Simulation summary

Formula & Space group & Case & Theory & Remark & Result & expt. \\
\hline
phosphorus(III) chloride & P-1 & - & LDA & - & average volume per atom 24.5 Å³ per atom & - \\
MgAu3 & I4/mmm & on the lattice of TiAu3 & HSE06 & - & calculated band-gap energy 0.00 eV & - \\
ZrPdGa & Cm & - & PBEsol & - & mean density of states in a window of roughly ±0.4 eV centred on E_F 0.693 states/eV per atom; maximum zone-centre vibrational frequency of the computational cell 225.4 1/cm & - \\
MgLu2HfO6 & R3 & - & r2SCAN & - & bulk modulus 152 GPa & - \\
KNaTiF6 & P312 & +2% biaxial strain in the (10-10) plane & PBEsol & - & E(ε) − E(0) 1.373 meV/atom; avg. in-plane stress (+ = tension) 0.648 GPa & - \\
dilithium peroxide & Pnma & - & HSE06 & - & calculated minimum direct band gap 5.337 eV & LiO (P63/mmc): optical gap = 3.0 eV (powder, 295 K, UV/Vis diffuse reflectance) \\
Pt2FePd5 & I4/mmm & - & HSE06 & - & calculated band-gap energy 0.00 eV & - \\
wolfram & Pm-3n & +0.75% biaxial strain in the (001) plane & GFN1-xTB (tight binding) & - & E(ε) − E(0) 4.330 meV/atom; avg. in-plane stress (+ = tension) 4.906 GPa & - \\
ScTiCu4ZnAl & P4/mmm & - & rMS-RPBEl & - & mean density of states in a window of roughly ±0.2 eV centred on E_F 0.368 states/eV per atom & - \\
Al6NP5 & P3m1 & - & PBEsol & - & direction-averaged hole mass m_h (harmonic mean) 0.382 m_0; Hill-averaged shear modulus G_H 40.93 GPa; polycrystalline Young's modulus (Hill) 107.2 GPa; single-crystal elastic constant C11 144.5 GPa; single-crystal elastic constant C12 72.42 GPa & - \\
Y2IrIn & P4/mmm & - & BLYP & doubtful & mean carrier speed at the Fermi energy 3.489 10⁵ m/s & - \\
Ra2SrS3 & Immm & - & SOGGA11 & doubtful & conduction-band effective mass 0.57 m_0 & - \\
MnCo2Ni2 & C2/m & - & WC & - & total magnetic moment per atom 1.11 Bohr magnetons per atom & - \\
Ca2AsPS6 & R3 & +1% biaxial strain in the (0001) plane, other dimensions held & vdW-DF3-opt2 & - & E(ε) − E(0) 1.282 meV/atom; avg. in-plane stress (+ = tension) 0.867 GPa & - \\
Mg2GeSn & I4/mmm & - & optB86b-vdW & - & average volume per atom 21.5 Å³ per atom & - \\
La2O & P4/mmm & - & r2SCAN & - & mean density of states in a window of roughly ±0.2 eV centred on E_F 0.923 states/eV per atom; mean carrier speed at the Fermi energy 4.170 10⁵ m/s; Drude ħω_p (rms average over x, y and z) 5.277 eV; in-plane Drude plasma frequency 5.183 eV; Drude plasma frequency for light polarized along c 5.460 eV; product of resistivity and electron mean free path, averaged over directions 9.380 10⁻¹⁶ Ω m² & - \\
Rb2SrCd2S4 & C2/m & - & PBEsol & - & conduction-band effective mass 0.26 m_0 & - \\
MgAl2SeS3 & Cm & - & HSE06 & - & calculated band-gap energy 3.53 eV & - \\
yttrium hypocarbide & Cmcm & - & HSE06 & doubtful: it includes the strain energy of another functional's geometry & E_form -0.34 eV per atom & - \\
C2SbO3 & C2/m & - & rVV10 & doubtful: it relaxed to a cell whose proportions differ from the given one's by over 8% & average volume per atom 13.4 Å³ per atom & - \\
Ga3AlP2As2 & P3m1 & +1.6% uniaxial strain along [1-100] & HSE06 & - & calculated minimum direct band gap 1.695 eV & - \\
In3GaAlN5 & R3m & +1.5% biaxial strain in the (10-10) plane & PBEsol & - & E(ε) − E(0) 5.271 meV/atom; avg. in-plane stress (+ = tension) 4.084 GPa & - \\
Ca3PbF8 & Pm-3m & - & PBEsol & - & conduction-band effective mass 1.09 m_0 & - \\
BeCdSn2P4 & I-4 & - & PBEsol & doubtful & conduction-band effective mass 0.12 m_0 & - \\
TiTaMoAl & F-43m & - & PET-OMAD-S (machine-learned potential) & - & E_form -0.20 eV per atom & - \\
fcc elemental rhodium & - & - & rSCAN & - & mean density of states in a window of roughly ±0.4 eV centred on E_F 1.370 states/eV per atom & - \\
Pb2TeBrCl & C2/m & - & LDA & doubtful: it includes the strain energy of another functional's geometry & E_form -0.83 eV per atom & - \\
Li2MgPbSe4 & I-4 & - & PBEsol & - & θ_D from the mean sound velocity 175.1 K & - \\
Li2ZnGeTe4 & I-4 & - & HSE06 & - & average volume per atom 29.9 Å³ per atom & - \\
CaCdOS & P63mc & - & r²SCAN+D4 & - & direction-averaged hole mass m_h (harmonic mean) 0.570 m_0 & - \\
SrB2S4 & Cccm & - & PET-OMAD-S+D3(BJ) (machine-learned potential) & - & Hill-averaged shear modulus G_H 30.20 GPa; polycrystalline Young's modulus (Hill) 75.51 GPa; Poisson's ratio (Hill) 0.250; speed of sound (longitudinal, polycrystalline) 5.398 km s⁻¹; transverse wave speed c_T in a polycrystalline solid 3.117 km s⁻¹; θ_D from the mean sound velocity 392.2 K & - \\
WN & Pm-3m & +2% biaxial strain in the (001) plane, other dimensions held & MACE-MPA-0 (machine-learned potential) & - & E(ε) − E(0) 18.77 meV/atom; avg. in-plane stress (+ = tension) 12.20 GPa & - \\